Computed values

According to DFT-LDA, Au3AgO2 [R-3m] has a cell volume per atom of 16.5 Å^3/atom. At the DFT-LDA level, AlInCs2Cl6 [Fm-3m] (on the lattice of Cs2InAlBr6) shows a calculated energy band gap of 3.03 eV. According to HSE, TaScBa2O6 [P4/mmm] has a calculated minimum direct band gap of 2.631 eV. As measured, TaScBa2O6 (Fm-3m) has a band gap of 4.66 eV (powder, diffuse reflectance). At the GGA-PBE level, Ir2CoSi6 [P-3m1] (-2% uniaxial strain along [1-100]) (remark: doubtful: the cell may not be fully relaxed) shows a shortest Si nearest-neighbour distance of 2.289 Å.